DFT results

Compound; Symmetry; System; Method; Computed band gap [eV]; observed
ZnMg2O3; P-3m1; +2% isotropic strain within the (0001) plane; rSCAN; 3.93; -
BiTl2SbTe4; C2/m; -; r²SCAN; 0.29; -
ordered As2S2Te0.5Se0.5; Imm2; uniaxial [100] strain of +3%; HSE06@PBE; 2.09; -
AlH3; R-3c; -0.8% biaxial strain in the (0001) plane; PBE; 2.20; unstrained AlH3 (R-3c): optical gap = 3.72 eV (powder, UV-vis diffuse reflectance absorption edge)
AlCu; Pm-3m; lattice fixed to that of CuIn; WC; 0.00; unstrained AlCu (C2/m): band gap = 0 eV (metallic, no gap)
WS2; P63/mmc; -; PBEsol; 0.83; band gap = 1.3 eV (approximate)
ordered In0.5Ga0.5AlO3; Cm; uniaxial [100] strain of -3%; PBE+D3(BJ); 2.29; -
epsilon-tantalum mononitride; P-62m; +0.75% isotropic strain within the (10-10) plane; PBEsol; 0.00; unstrained TaN (ε, hexagonal, P-62m): band gap = 0 eV (a metal, no gap)